Computed values

PBE gives cubic SrTiO3 (-1.2% biaxial strain in the (110) plane) (remark: without LO-TO splitting) an ω_max(Γ) of 534 cm⁻¹. As measured, unstrained SrTiO3 (cubic perovskite, Pm-3m) has a highest zone-centre phonon of 546.1 cm⁻¹ (single crystal, 300 K, FTIR reflectivity).